First-principles data

| compound | space group | method | remark | volume [A^3/atom] | experiment |
|---|---|---|---|---|---|
| SrCu2O2 (strontium copper oxide) | I4_1/amd, tetragonal | PBE | - | 15.1 | - |
| CsCl-type ScPt | - | revPBE | - | 18.4 | volume 17.45 Å³/atom (diffraction) |
| 3C-carborundum | F-43m, cubic | revPBE+D3 | - | 10.2 | volume 10.35 Å³/atom (diffraction) |
| B6 Ba2 H4 O13 | P2_1, monoclinic | MS2 | - | 9.9 | volume 9.86 Å³/atom (296 K, diffraction) |
| Ti3AlC2 | P63/mmc | revTPSS | - | 12.6 | - |
| Ca2CuO3 (dicalcium cuprate) | Immm, orthorhombic | r²SCAN+rVV10 | - | 12.3 | volume 12.56 Å³/atom (diffraction) |
| NaH3Se2O6 | P21/c | PBE+D3 | - | 11.9 | - |
| K1 S4 Si1 Yb1 | P2_1, monoclinic | r²SCAN0 | - | 24.3 | volume 24.10 Å³/atom (298 K, diffraction) |
| Ni3S4 (trinickel tetrasulfide) | Fd-3m, cubic | B3LYP | - | 16.6 | volume 16.05 Å³/atom (diffraction) |
| NaInTe2 (sodium indium telluride) | I4/mcm, tetragonal | r²SCANh | - | 31.7 | volume 31.53 Å³/atom (diffraction) |
| AuCu3-type LuPt3 | - | r2SCAN | - | 16.8 | volume 16.33 Å³/atom (diffraction) |
| cadmoselite (cadmium(II) selenide) | - | r²SCAN+D3 | - | 28.4 | volume 28.05 Å³/atom (diffraction) |
| scheelite-type barium molybdate(VI) | I4_1/a, tetragonal | PBE | - | 17.3 | volume 16.67 Å³/atom (298 K, diffraction) |
| H-phase Ti2CS | - | PBEsol, at 300 K with vibrations, on the crystal relaxed again in that | - | 12.2 | volume 12.49 Å³/atom (diffraction) |
| spinel FeCr2S4 | Fd-3m | vdW-DF2 | - | 18.9 | volume 17.83 Å³/atom (diffraction) |
| skutterudite iridium triantimonide | - | r2SCAN | - | 25.4 | volume 24.76 Å³/atom (diffraction) |
| Pb2MnO4 (lead manganese oxide) | P-42_1c, tetragonal | rVV10 | - | 15.6 | volume 14.98 Å³/atom (diffraction) |
| M-type hexaferrite BaM | - | r²SCAN+rVV10 | - | 10.7 | volume 10.75 Å³/atom (diffraction) |
| beta-LiAl | Fd-3m | r2SCAN | - | 16.0 | - |
| Fe2P-type Pt2Ge | - | BLYP | - | 17.1 | - |
| half-Heusler HfCoSb | - | rVV10 | - | 19.0 | - |
| B2 ScIr | - | r2SCAN | - | 16.6 | volume 16.48 Å³/atom (diffraction) |
| α-anhydrous cadmium sulfate | - | HSE06 | - | 12.6 | volume 12.12 Å³/atom (diffraction) |
| orthorhombic palladium disulfide | - | BLYP | it relaxed far from the starting structure | 42.0 | volume 18.99 Å³/atom (diffraction) |
| PrAs (praseodymium monoarsenide) | Fm-3m, cubic | PBE+D3 | - | 27.3 | volume 26.96 Å³/atom (diffraction) |
| rock salt caesium hydride | Fm-3m, cubic | revTPSS | - | 32.4 | volume 32.40 Å³/atom (diffraction) |
| B2 nickel monoaluminide | - | revTPSS | - | 11.7 | volume 11.96 Å³/atom (diffraction) |
| chalcopyrite AgFeSe2 | I-42d | vdW-DF2 | - | 26.6 | - |
| BiCuOSe (bismuth copper selenium oxide) | P4/nmm, tetragonal | HSE06+D3 | - | 16.4 | - |
| B1 yttrium(III) nitride | - | LDA | - | 14.0 | volume 14.50 Å³/atom (diffraction) |
| Ni2ZrSn | Fm-3m | BEEF-vdW | - | 15.9 | volume 15.45 Å³/atom (diffraction) |
| zinc-blende ZnSe | F-43m | vdW-DF2 | - | 25.6 | volume 22.76 Å³/atom (diffraction) |